Calculated properties

DFT-HSE06 gives tetragonal YAlN2 (space group I-42d) a computed smallest direct gap of 4.139 eV.
DFT-r2SCAN gives orthorhombic dipotassium ditelluride (space group Pbam) a computed smallest direct gap of 1.113 eV.
EV93 predicts that monoclinic Li2Tl2STe3 (space group C2) has a computed smallest direct gap of 0.963 eV.
GLLB-SC gives tetragonal CdHgS2 (space group P-4m2) (at 2 GPa) a computed smallest direct gap of 1.070 eV.
DFT-HSE06 gives NaScS2 (space group P-3m1) a computed smallest direct gap of 3.643 eV and a direction-averaged hole mass mh (harmonic mean) of 0.480 m_0.
PBEsol+D3(BJ) gives orthorhombic SrLaAgSSe2 (space group Cmcm) a computed smallest direct gap of 1.871 eV.
GW (G₀W₀@r2SCAN) predicts that tetragonal Ca4Bi2O (space group I4/mmm) has a computed smallest direct gap of 2.363 eV.
DFT-HSE06 gives monoclinic PbZn2SeTe2 (space group Cm) a computed smallest direct gap of 2.304 eV.
As measured, Al0.5In0.5P (alloy, F-43m) has a smallest direct gap of 2.69 eV (film, 5 K). DFT-HSE06 predicts that tetragonal InAlP2 (space group P-4m2) (+1.5% biaxial strain in the (110) plane) has a computed smallest direct gap of 2.383 eV.
evGW0@r2SCAN gives Cd2Mg2S3Se (space group R3m) a computed smallest direct gap of 3.146 eV.
DFT-HSE06 gives tetragonal ScAgS2 (space group P-421m) a computed smallest direct gap of 1.700 eV.
As measured, unstrained HfSe2 (1T, P-3m1) has a smallest direct gap of 2.02 eV (reflectivity). DFT (LDA) predicts that 1T-HfSe2 (space group P-3m1) (-0.8% uniaxial strain along [11-20]) has a computed smallest direct gap of 1.242 eV.
r2SCAN+D4 predicts that rhombohedral AgLi4NBr2 (space group R-3m) (on the lattice of NaLi4NBr2) has a computed smallest direct gap of 0.936 eV.
HSEsol gives tetragonal Rb2NbSeCl5 (space group I4mm) (at 2 GPa) a computed smallest direct gap of 2.364 eV.
AK13 predicts that trigonal Sc2AlF9 (space group P-3m1) (-1.6% biaxial strain in the (0001) plane) has a computed smallest direct gap of 7.037 eV.
DFT-r2SCAN gives hexagonal CdZn2O3 (space group P63mc) a computed smallest direct gap of 0.545 eV.
Experiment gives unstrained BaMgBiF (LaOAgS-type (1111) tetragonal, P4/nmm) a band gap of 0.9 eV (powder, diffuse reflectance). DFT-HSE06 gives tetragonal BaMgBiF (space group P4/nmm) (+2% biaxial strain in the (001) plane) a computed smallest direct gap of 1.516 eV.
DD-r2SCANH gives monoclinic Be2Zn3CdSe2Te4 (space group C2) a computed smallest direct gap of 2.505 eV.
DFT-HSE06 gives SrCaMgTeO6 (space group Cm) a computed smallest direct gap of 4.985 eV.
WC gives Hf2N2Te (space group Immm) a computed smallest direct gap of 0.722 eV.
evGW@r2SCAN gives trigonal Mg2Hg2Se3Te (space group P3m1) (+1% biaxial strain in the (0001) plane) a computed smallest direct gap of 0.818 eV.
HISS gives In3AlN4 (space group R3m) a computed smallest direct gap of 1.932 eV.
DFT-r2SCAN predicts that Ga2BAs3 (space group I-4m2) (+3% biaxial strain in the (001) plane) has a computed smallest direct gap of 0.717 eV.
DFT-HSE06 predicts that trigonal Mg3Cd2HgTe6 (space group P3m1) has a computed smallest direct gap of 1.343 eV.